Computed values

When Cu5ClBr4 (I4/mmm) is calculated with PBEsol+D3, the compression modulus is 75 GPa.

We ran DFT (PBE) on tetragonal CuMnSb (#119) ((100) plane strained biaxially by +2%, remaining dimensions unchanged) and found that its calculated band-gap energy is 0.00 eV. Experiment gives unstrained CuMnSb (F-43m) a band gap of 0 eV (a metal, no gap).

When rhombohedral Ni3SeO6 (#146) ((10-10)-plane biaxial strain: +1%) is calculated with DFT (PBEsol) (remark: not the ground state), the maximum atom-resolved spin moment is 1.527 Bohr magnetons, the E(ε) − E(0) is 1.778 meV per atom and the mean in-plane stress σ_∥ (positive = tensile) is 2.915 GPa.

We ran DFT (LDA) on tetragonal In2ClBr (#123) and found that its E_f is -0.88 eV per atom.

When monoclinic NbTi3O8 (#12) ((001)-plane biaxial strain: +1.2%) is calculated with PET-OMat-S (machine-learned potential), the cell volume per atom is 11.2 Å^3/atom.

When orthorhombic WMoTe4 (#51) is calculated with rev-vdW-DF2, the D_calc is 8.531 g/cm3, the mean nearest-neighbour distance is 2.740 Å, the lattice parameter a is 14.09 Å, the b is 3.550 Å, the lattice constant c is 6.149 Å and the average distance from the Te site to its 3 nearest neighbors is 2.741 Å.

When wurtzite cadmium(II) telluride (#186) is calculated with HSE06@PBE, the calculated direct band gap is 1.599 eV. As measured, CdTe (P63mc) has a band gap of 1.47 eV (film, UV-Vis absorption).

We ran DFT (PBE) on KSn4P3O12 (R3c) (-2.4% biaxial strain in the (0001) plane) and found that its hole effective mass (harmonic mean over directions) is 2.204 m_0, its E(ε) − E(0) is 2.699 meV per atom and its mean in-plane stress σ_∥ (positive = tensile) is -0.692 GPa.

We ran DFT (r2SCAN) on VTaC2 (P4/mmm) and found that its E_f is -0.62 eV per atom.

When Ga2PAs (Cm) (+1.5% biaxial strain in the (001) plane) is calculated with DFT (PBE), the distance from arsenic to the furthest atom in its first coordination sphere is 2.503 Å and the out-of-plane strain normal to (001) is -0.978 %.

When hcp platinum (#194) ((0001)-plane biaxial strain: +3%) is calculated with EAM (force field), the min. optical phonon freq. at Γ (imag. as negative) is 63.11 cm^-1.

When monoclinic Au3Ag2Sn (#12) is calculated with DFT (LDA), the electronic density of states near the Fermi level (within about 0.2 eV) is 0.226 states/eV per atom.

When rutile nickelous fluoride (#136) is calculated with MACE-MPA-0 (machine-learned potential), the cell volume per atom is 11.3 Å^3/atom. In the lab, it shows a volume of 11.11 Å³/atom (diffraction).

We ran DFT (PBE) on orthorhombic Ba2Co4P3As (#38) and found that its E_f is -0.80 eV per atom.

We ran DFT (PBEsol) on 2H-SiGe (-2.25% [1-100] uniaxial strain) and found that its cell volume per atom is 20.9 Å^3/atom.

We ran r2SCAN+D3(BJ) on cubic cesium cadmium trichloride ((001) plane strained biaxially by +3%, remaining dimensions unchanged) and found that its E(ε) − E(0) is 11.54 meV per atom and its mean in-plane stress σ_∥ (positive = tensile) is 2.237 GPa.

We ran DFT (LDA) on hexagonal Mg5In (#189) (-0.75% [0001] uniaxial strain) and found that its cell volume per atom is 22.2 Å^3/atom.

We ran DFT (PBEsol) on Hf3ZrO8 (P-42m) (-2.4% biaxial strain in the (001) plane) (remark: without LO-TO splitting) and found that its highest Γ-point phonon frequency is 759 cm^-1.

We ran DFT (PBEsol) on a 2D sheet of PdTe2 (palladium ditelluride) (in-plane strain: +1%, biaxial) and found that its conduction band minimum below the vacuum level is 3.95 eV.

When cubic perovskite lead(II) titanate (under 8 GPa) is calculated with PBE0, the calculated direct band gap is 3.371 eV.

We ran DFT (PBEsol) on tetragonal HfTiSnSiO8 (#119) and found that its cell volume per atom is 11.3 Å^3/atom.

When trigonal ZrW2MoN4 (#156) (+2% [11-20] uniaxial strain) is calculated with DFT (r2SCAN), the average Poisson strain is -0.493 %.

We ran DFT (r2SCAN) on monoclinic SnHgSeTe (#6) (remark: doubtful: the k-mesh, or the interpolation on it, may be too coarse) and found that its electronic density of states near the Fermi level (within about 0.2 eV) is 0.389 states/eV per atom.

We ran PET-OMat-S (machine-learned potential) on hexagonal MoIr9 (#187) and found that its E_f is -0.01 eV per atom.

When monoclinic PdCrO2 (#12) is calculated with PET-OMat-S (machine-learned potential), the cell volume per atom is 11.9 Å^3/atom.

When tetragonal Hf2ZrTiO8 (#111) (+1.5% [100] uniaxial strain) is calculated with PBEsol0, the calculated direct band gap is 5.879 eV.

When tetragonal PbBr2 (plumbous bromide) (#136) is calculated with DFT (PBEsol) (remark: doubtful), the electron effective mass m* is 0.30 m_0.

We ran DFT (PBEsol) on Fe2PtNi5 (Pmmm) (-3.6% biaxial strain in the (100) plane, other dimensions held) and found that its mean nearest-neighbour distance is 2.396 Å, its shortest Fe nearest-neighbour distance is 2.360 Å and its distance from iron to the furthest atom in its first coordination sphere is 2.535 Å.

We ran DFT (r2SCAN) on hexagonal AgCu2Sn (#187) ((0001)-plane biaxial strain: -1.6%) and found that its cell volume per atom is 17.5 Å^3/atom.

When a 2D sheet of MoSSe is calculated with DFT (PBEsol) (remark: without LO-TO splitting), the highest Γ-point phonon frequency is 443 cm^-1.

We ran PET-MAD-S 1.6 (machine-learned potential) on orthorhombic Li2InN (#63) (remark: doubtful: it relaxed to a cell whose proportions differ from the given one's by over 8%; without LO-TO splitting) and found that its highest Γ-point phonon frequency is 522 cm^-1.

We ran DFT (LDA) on trigonal InGaN2 (#156) (P3m1 ordered phase, 38% dissimilar pairs) and found that its cell volume per atom is 13.1 Å^3/atom.